[DFT-PBEsol] Nowotny–Juza LiZnP, +2.25% uniaxial strain along [110] (remark: without LO-TO splitting): ω_max(Γ) = 377 cm^-1 [expt.: unstrained LiZnP (F-43m): highest zone-centre phonon 363 cm⁻¹ (Raman scattering)]
[DFT-PBE] Ga3AlN4 (P-43m), +1% uniaxial strain along [111], other dimensions held (remark: without LO-TO splitting): ω_max(Γ) = 670 cm^-1